Compound  Space group  Functional  Average volume per atom [Å³ per atom]  measured
monobasic potassium phosphate  Cc, #9  r2SCAN  12.1  KH2PO4 (Fdd2): volume 11.85 Å³/atom (diffraction)
ordered AgTe0.5Se0.5  P2_12_12_1, #19  PBE  25.6  -
AgGaGeSe4  I-4, #82  r2SCANh  26.0  -
MgTiNb2S6  Cm, #8  r2SCAN  18.9  -
CsCl-type YIn  -  r2SCAN  26.5  volume 27.65 Å³/atom (diffraction)
Cs2LiInF6  Fm-3m, #225  PBE0  16.8  -
Na3Ca3AlAs4  P63mc  r2SCAN+rVV10  24.7  volume 25.07 Å³/atom (diffraction)
Ta2Te  P4/nmm, #129  r2SCAN+rVV10  21.5  -
Sc3Co5Sb3  Imm2, #44  PBE  15.9  -
NiReO4  P21/c  r2SCAN+U  10.7  -
lithium iron orthosilicate  Imma, #74  r2SCAN+U  10.7  Li2FeSiO4 (Pmn21): volume 10.44 Å³/atom (diffraction)
plumbous sulfate  Cmcm, #63  PBE  15.9  -
Zr2V3Mn  R-3m, #166  PBE  16.0  -
SrGa2Se4  Cccm  HSEsol  26.2  -
ZnTiN2  P3m1  HSE06  10.5  -
LaIr3PbB  P6/mmm, #191  r2SCAN  17.4  -